formula	symmetry	system	functional	remark	result	observed
ordered Al0.5In0.5GaO3	#146	-	DFT (PBEsol)	doubtful	reciprocal of the direction-averaged inverse hole effective mass 1.709 m_e	-
PdCd2Zn	Pmm2	-	MACE-MPA-0 (machine-learned potential)	-	lowest zone-centre optic mode frequency (negative when imaginary) 66.59 1/cm	-
InLi	#166	-	PET-MAD-S 1.6 (machine-learned potential)	-	E_f -0.25 eV per atom	-
GePb5	#119	at a pressure of 1 GPa	DFT (PBEsol)	-	average volume per atom 36.8 Å3/atom	-
GaIn2O6Sc	#146	(0001)-plane biaxial strain: +1.5%, cell clamped out of plane	DFT (PBE)	-	electron effective mass m* 0.26 m_e	-
ordered GaSe0.75S0.25	#160	under biaxial strain of -0.8% in the (0001) plane	PBE+D3(BJ)	-	strain energy 1.245 meV/atom; average of the two in-plane principal stresses (tension taken as positive) -0.954 GPa	-
Al3Co2LiO8	#160	-	PBE+U	-	calculated gap between occupied and unoccupied bands at the sampled k-points (may overestimate the band gap, reported as 0 below 0.1 eV) 0.98 eV	-
CsCl-type AuZn	-	-	DFT (PBE)	-	average volume per atom 16.2 Å3/atom	volume = 15.58 Å³/atom (diffraction)
antifluorite Li2Te	Fm-3m	-	PBE+D3	without LO-TO splitting	maximum zone-center phonon frequency (no LO-TO splitting) 327 1/cm	-
ferroelectric LiTaO3	R3c	+1% uniaxial strain along [11-20]	DFT-LDA	-	electron effective mass m* 0.91 m_e	-
W3MoSe8	Pmm2	-	PBE+D3(BJ)	-	cell parameter a 3.280 Å; unit-cell parameter b 12.77 Å; lattice constant c 5.682 Å; crystal density 8.922 g/cm^3; mean NN distance 2.533 Å; minimum first-shell coordination distance d_min of W 2.530 Å	-
BaCo2Ge2O7	#63	-	PBE+U	-	cell parameter a 13.40 Å; unit-cell parameter b 8.278 Å; lattice constant c 6.795 Å	-
B3N4Sc	#156	-	PET-MAD-S 1.6 (machine-learned potential)	-	E_f -0.86 eV per atom	-
AsBr2RbSn2	#187	-	PET-OMat-S (machine-learned potential)	without LO-TO splitting	maximum zone-center phonon frequency (no LO-TO splitting) 152 1/cm	-
CaHf2O6Pb	#123	at a pressure of 6 GPa	PET-MAD-S 1.6 (machine-learned potential)	-	average volume per atom 13.4 Å3/atom	-
La2O6TiZn	#148	-	r2SCAN meta-GGA	-	calculated minimum vertical band gap 3.484 eV	La2O6TiZn (P21/c): band gap = 3.9 eV (powder, diffuse reflectance)